1. Y2InGaO6 (R3), at 16 GPa: LAK calculated minimum direct band gap 4.040 eV
2. layered perovskite Sr2MoO4 (I4/mmm), at 3 GPa: SevenNet-l3i5 (machine-learned potential) volume per atom 14.7 Å3/atom
3. Fe2Pd (P-3m1): PBEsol formation energy per atom 0.11 eV/atom
4. kesterite CZTSe (I-4): MACE-MPA-0 (machine-learned potential) volume per atom 23.9 Å3/atom [experimental value: Cu2ZnSnSe4 (I-42m): volume = 22.93 Å³/atom (diffraction)]
5. Pt2Al3 (P-3m1): PBE ρλ along the c-axis 27.70 10⁻¹⁶ Ω m²
6. Mg2Hf3O8 (P6_3mc): SevenNet-l3i5 (machine-learned potential) volume per atom 12.6 Å3/atom
7. LiVSSe (Cm): TPSS density of states within about 0.4 eV of the Fermi energy 0.557 states/eV per atom, largest on-site spin moment 1.542 Bohr magnetons
8. Fe4Ti2Mn2Ge7 (I4/mmm): PBE a-axis lattice constant 13.03 Å, cell length c 4.997 Å
9. PbF2 (lead fluoride) (P4_2/mnm), at 2.5 GPa: HSE06@PBE calculated energy gap 4.67 eV [experimental value: PbF2 (Fm-3m) at ambient pressure: band gap = 5.84 eV (298 K, reflectance)]
10. GaAl5Sb6 (P3m1): HSE06@PBE calculated minimum direct band gap 1.268 eV
11. NbCu (P6_3/mmc): MACE-MPA-0 (machine-learned potential) formation energy per atom 0.60 eV/atom
12. LaBiAl2O6 (R32): r²SCAN hole effective mass m_h* harmonically averaged over directions 1.802 mₑ
13. Ba2BiNbO6 (P4/mmm): MACE-MPA-0 (machine-learned potential) single-crystal elastic constant C44 30.89 GPa, Voigt-Reuss-Hill Poisson ratio ν_VRH 0.297, longitudinal acoustic velocity (polycrystalline average) 5.021 km s⁻¹, polycrystalline transverse sound velocity 2.697 km s⁻¹, Debye temperature derived from elastic moduli 353.1 K
14. CaGeCS (Pmm2): PBE volume per atom 20.3 Å3/atom
15. SnCO4 (Cc), -1% biaxial strain in the (001) plane: PBEsol largest C–ligand distance in the first coordination shell 1.426 Å, relative change in the (001) interplanar spacing 0.575 %
16. TiVO4 (Pnc2), -3.6% biaxial strain in the (100) plane: PBE density of states within about 0.4 eV of the Fermi energy 0.410 states/eV per atom, DOS spin polarization near E_F 97.23 %, largest on-site spin moment 1.075 Bohr magnetons
17. LiAlI4, sheet: HSE06 electron affinity 4.13 eV
18. La-123 (La-123), +3% biaxial strain in the (001) plane: PBEsol a-axis lattice constant 3.986 Å, cell parameter along the b axis 4.033 Å, cell length c 11.39 Å, density 6.492 g cm⁻³, mean nearest-neighbour distance 2.141 Å, d_min(Cu–first shell) 1.840 Å [experimental value: Ba2LaCu3O7 (La-123 structure, Pmmm): a = 3.923, c = 11.782 Å (X-ray diffraction, on the paper's own axes)]
19. SbAs7 (Pm), +1% biaxial strain in the (100) plane: PBE+D3(BJ) strain energy 1.090 meV/atom, direction-averaged in-plane stress σ_ip (positive for tension) 0.770 GPa
20. CaPb2 (P6_3/mmc), -1% biaxial strain in the (0001) plane: LDA volume per atom 28.7 Å3/atom
21. chalcopyrite MgSiP2 (I-42d): PBEsol K_0 75 GPa
22. CdHgAsBr (R3m), -3.6% uniaxial strain along [0001], other dimensions held: r²SCAN calculated energy gap 0.00 eV
23. SiGe5N8 (Pm): PBEsol (remark: doubtful) hole effective mass m_h* harmonically averaged over directions 8.614 mₑ
24. SnSSe, isolated sheet, on the lattice of PtSSe: PBE ionisation energy 5.81 eV